Computed values

compound  symmetry  case  method  remark  result  experimental value
HfGeTe4  Cmc21  +0.75% biaxial strain in the (010) plane  PET-OMAD-S+D3(BJ) (machine-learned potential)  -  strain energy Es 0.788 meV per atom; average in-plane normal stress (+ tensile, − compressive) 0.629 GPa  -
kesterite-type copper zinc tin sulfide  -  -  PBEsol  -  unit cell dimension a 5.382 angstrom; lattice constant c 10.77 angstrom; mass per unit volume 4.678 g/cm^3; nearest-neighbor distance averaged over all atoms 2.306 angstrom; smallest separation between any tin atom and another atom 2.442 angstrom  a = 5.434, c = 10.838 Å (single crystal, off-stoichiometric, Cu/(Zn+Sn)=0.99, Zn/Sn=0.90), density 4.56 g/cm³ (kesterite)
wurtzite aluminium antimonide  -  -  PBE  -  theoretical minimum direct band gap 1.012 eV  AlSb (zincblende, F-43m): smallest direct gap 2.3 eV (295 K, critical point E0, electroreflectance)
CoAg2Cu2  R3m  +0.5% biaxial strain in the (0001) plane  PBEsol  -  density of states within about 0.2 eV of the Fermi energy 0.623 states/eV per atom; DOS spin polarization near EF -52.39 %; maximum spin magnetic moment on a single atom 1.658 Bohr magnetons; average in-plane normal stress (+ tensile, − compressive) 1.363 GPa  -
Ni3Mn2CrP3  Amm2, orthorhombic  under biaxial strain of -2% in the (010) plane  PET-OMat-S (machine-learned potential)  -  volume per atom 11 Å³ per atom  -
AlGa2Sb3  I-4m2, tetragonal  -  MACE-MPA-0 (machine-learned potential)  -  C44 35.10 GPa; ν (Hill average) 0.283; empirical-model Hv 3.866 GPa; polycrystalline longitudinal elastic wave velocity vl 4.141 km/s; aggregate shear-wave velocity VS 2.277 km/s; Debye temperature from elastic constants 243.7 K  -
calcium hydride iodide  -  two-dimensional crystal  PBE0@PBE  -  theoretical minimum direct band gap 6.067 eV  -
CoMo  Pm-3m, cubic  -  PBE  -  formation energy 0.3 eV atom⁻¹  -
Li2Ag3  I4/mmm  -  MACE-MPA-0 (machine-learned potential)  -  C11 42.00 GPa; C12 43.76 GPa; C13 41.98 GPa; C33 63.67 GPa; C44 32.95 GPa  -
rock-salt VC  Fm-3m  -  PBE  -  mass per unit volume 5.829 g/cm^3; nearest-neighbor distance averaged over all atoms 2.078 angstrom; unit cell dimension a 4.155 angstrom; ⟨dNN⟩ (V site, 6-fold coordination) 2.078 angstrom  density 5.77 g/cm³ (specific gravity), a = 4.136 Å (rock salt)
Ni5PtCoFe  P4/mmm, tetragonal  uniaxially strained by +1.2% along [110]  PET-OMat-S (machine-learned potential)  -  volume per atom 12 Å³ per atom  -
ScSrLi3Te4  P-43m, cubic  -  SevenNet-0+D3(BJ) (machine-learned potential)  -  VRH shear modulus G 6.46 GPa; modulus of elasticity (Hill average) 18.02 GPa; C11 41.65 GPa; C12 21.69 GPa; C44 4.80 GPa; ν (Hill average) 0.394  -
LiAuTa2O6  R3  -  r2SCAN  doubtful  hole eff. mass (directional harmonic avg.) 1.394 m₀  -
TiZrHfN3  Imm2, orthorhombic  uniaxially strained by +0.8% along [100]  PBEsol  -  density of states within about 0.2 eV of the Fermi energy 0.383 states/eV per atom; strain energy Es 0.833 meV per atom; uniaxial stress (tension positive) 3.104 GPa  -
WS2  P63/mmc  +2.4% biaxial strain in the (0001) plane  PET-OMat-S+D3(BJ) (machine-learned potential)  -  strain energy Es 16.63 meV per atom; average in-plane normal stress (+ tensile, − compressive) 6.121 GPa  -
Hf3PbC2Ge2  Cmm2, orthorhombic  -  PET-MAD-S 1.6 (machine-learned potential)  without LO-TO splitting  highest phonon wavenumber at q = 0 (without LO–TO splitting) 766 cm⁻¹  -
BiSb3Se2Te4  -  two-dimensional crystal  PBE  -  theoretical band gap Eg 0.7 eV  -
W3Ta  Ama2, orthorhombic  -  EAM (force field)  -  frequency of the lowest Γ-point optical mode (negative values denote imaginary frequencies) 89.49 cm⁻¹  -
hexagonal tungstic oxide  P6/mmm, hexagonal  -  r2SCAN  -  B0 194 GPa  WO3 (P21/c): bulk modulus 27 GPa
L12 In3Sc  -  -  PBEsol  -  density of states within about 0.2 eV of the Fermi energy 0.516 states/eV per atom; direction-averaged Drude plasma frequency 6.204 eV; mean ρ0 × λ over crystal directions 10.46 10⁻¹⁶ Ω m²  -
4H-carborundum  -  +2.4% axial strain along [1-100] at fixed cross-section  PBEsol  -  strain energy Es 8.942 meV per atom; uniaxial stress (tension positive) 11.36 GPa  -
MoTiN2  P-6m2, hexagonal  -  PBE  without LO-TO splitting  highest phonon wavenumber at q = 0 (without LO–TO splitting) 579 cm⁻¹  -
pyrite iridium dioxide  -  -  r2SCAN  -  volume per atom 10 Å³ per atom  IrO2 (P42/mnm): volume 10.68 Å³/atom (diffraction)
FeKTe2  C2/c, monoclinic  -  r2SCAN  -  magnetic moment per atom 0.0 μ_B/atom  -
alpha-titanium  -  -  PBE  without LO-TO splitting  highest phonon wavenumber at q = 0 (without LO–TO splitting) 178 cm⁻¹  -
alpha-quartz SiO2  P3121  +1% uniaxial strain along [0001]  PBEsol  -  static εr 5  unstrained SiO2 (quartz, P3121): static permittivity 4.5 (at 1.8 GHz)
GaInAsP  Pmm2, orthorhombic  -  PET-OMAD-S (machine-learned potential)  -  volume per atom 24 Å³ per atom  -
AlFe2Mn  R-3m, rhombohedral  under biaxial strain of +2% in the (11-20) plane  WC  -  magnetic moment per atom 0.0 μ_B/atom  unstrained AlFe2Mn (L2_1, Fm-3m): saturation moment per atom 0.395 μB
RuLaBa2O6  R-3, rhombohedral  -  PBEsol  -  volume per atom 15 Å³ per atom  RuLaBa2O6 (P-1): volume 15.59 Å³/atom (diffraction)
Ru3Mo2  R-3m, rhombohedral  ε_biax = +2% in the (10-10) plane, all other strains zero  PBE  -  density of states within about 0.2 eV of the Fermi energy 1.292 states/eV per atom; average in-plane normal stress (+ tensile, − compressive) 11.56 GPa  -
alabandite (manganese monosulfide)  -  -  LDA  not the ground state; without LO-TO splitting  highest phonon wavenumber at q = 0 (without LO–TO splitting) 280 cm⁻¹  highest zone-centre phonon 185 cm⁻¹ (rock salt, infrared reflectance)
lithium indium sulfide  R3m, rhombohedral  -  PBE  -  mass per unit volume 3.292 g/cm^3; nearest-neighbor distance averaged over all atoms 2.427 angstrom; unit cell dimension a 4.025 angstrom; lattice constant c 20.05 angstrom; ⟨dNN⟩ (In site, 4-fold coordination) 2.529 angstrom  LiInS2 (orthorhombic, Pna21): density 3.54 g/cm³